r2SCANh run on BaSnS3 in R-3c finished: theoretical band gap = 0.86 eV
LDA run on Nb2Se3 in P21/m finished: ΔEf = -0.95 eV per atom
TM run on nickel monoboride in I41/amd finished: ΔEf = -0.30 eV per atom; vs measured: NiB (Cmcm): formation enthalpy -46 kJ/mol, or -0.2384 eV/atom (quoted from thermochemical reference data)
MACE-MPA-0 (machine-learned potential) run on CaCo2O6 in P-31m, on the lattice of CaIr2O6 (remark: without LO-TO splitting) finished: maximum zone-center phonon frequency (no LO-TO splitting) = 450 cm⁻¹
PBEsol run on CdMgSeS in P1 finished: average volume per atom = 24.6 Å³/atom
HSEsol run on base-centered orthorhombic (BCO) TiNi, -1% isotropic strain within the (001) plane finished: average volume per atom = 12.9 Å³/atom; vs measured: unstrained TiNi (P21/m): volume 13.64 Å³/atom (diffraction)
LDA run on Zn2BeO3 in Cmc21 (remark: doubtful: it includes the strain energy of another functional's geometry) finished: energy of mixing ΔE_mix (reference states: BeO and ZnO, both in space group P63mc) = 15.69 meV/atom
HSE06 run on Ni2MnSc in P4/mmm finished: magnetization M = 1.21 μB per atom
Stillinger-Weber (force field) run on Cd5S3Te2 in I-4m2, uniaxial strain ε = -0.75% along [001] finished: lowest ω_opt(Γ) (< 0 if imaginary) = 51.40 cm⁻¹
r²SCAN run on aluminum tantalate in C2/m finished: lowest ω_opt(Γ) (< 0 if imaginary) = 96.97 cm⁻¹, mean phonon thermal conductivity κph at a temperature of 300 K = 17.37 W/(m·K), directionally averaged lattice thermal conductivity at room temperature without isotope scattering = 17.38 W/(m·K); vs measured: thermal conductivity 3.9 W/(m K) (polycrystal, 94.5% dense, 298 K, laser flash with DSC heat capacity)
HSE12s run on SrPdSn2Si in I4mm finished: average DOS within approximately ±0.2 eV of the Fermi level = 0.236 states/eV per atom
PBEsol run on manganese aluminum boride MAB phase in Cmmm, +2% isotropic strain within the (001) plane finished: average volume per atom = 9.1 Å³/atom; vs measured: unstrained Mn2AlB2 (Cmmm): volume 9.35 Å³/atom (diffraction)
PBEsol run on Hf8TeSeS2 in Imm2 finished: bulk modulus B = 129 GPa
r²SCAN run on B3PAsSb in P3m1, uniaxial strain ε = +1.6% along [0001] finished: average volume per atom = 14.6 Å³/atom
HISS+SOC run on LaAgZn2 in R-3m finished: theoretical band gap = 0.00 eV
r²SCAN run on HfZrPb2O6 in R3m finished: orientationally averaged effective hole mass (harmonic average) = 0.900 mₑ
MACE-MPA-0 (machine-learned potential) run on Al3RhSc3Si2 in P-62m finished: lowest ω_opt(Γ) (< 0 if imaginary) = 138.8 cm⁻¹
r²SCAN run on CdYZn4 in P6/mmm, on the lattice of MgYZn4 finished: phonon-limited basal-plane resistivity at room temperature = 17.43 μΩ cm, ρc (phonon-limited, 300 K) = 26.76 μΩ cm, total EPC strength λ = 0.578, electronic MFP λe (T = 300 K) = 6.485 nm
PBEsol run on Ba3STe2 in I4/mmm finished: lowest ω_opt(Γ) (< 0 if imaginary) = 35.80 cm⁻¹
r²SCAN run on RhSrF6 in R-3, at the lattice parameters of CaRhF6 (remark: without LO-TO splitting) finished: maximum zone-center phonon frequency (no LO-TO splitting) = 605 cm⁻¹
r²SCAN run on Fe2CrCSn in P4/mmm, uniaxial strain ε = -1.5% along [001] finished: average volume per atom = 12.3 Å³/atom
MACE-MPA-0 (machine-learned potential) run on AcCuTeO6 in P312, +2.4% shear strain between [11-20] and [0001] finished: lowest ω_opt(Γ) (< 0 if imaginary) = 85.63 cm⁻¹
PET-MAD-S 1.6 (machine-learned potential) run on MgZr2Sn in P4/mmm finished: average volume per atom = 21.7 Å³/atom
PBEsol run on NiPtNb2 in P4/mmm finished: bulk modulus B = 231 GPa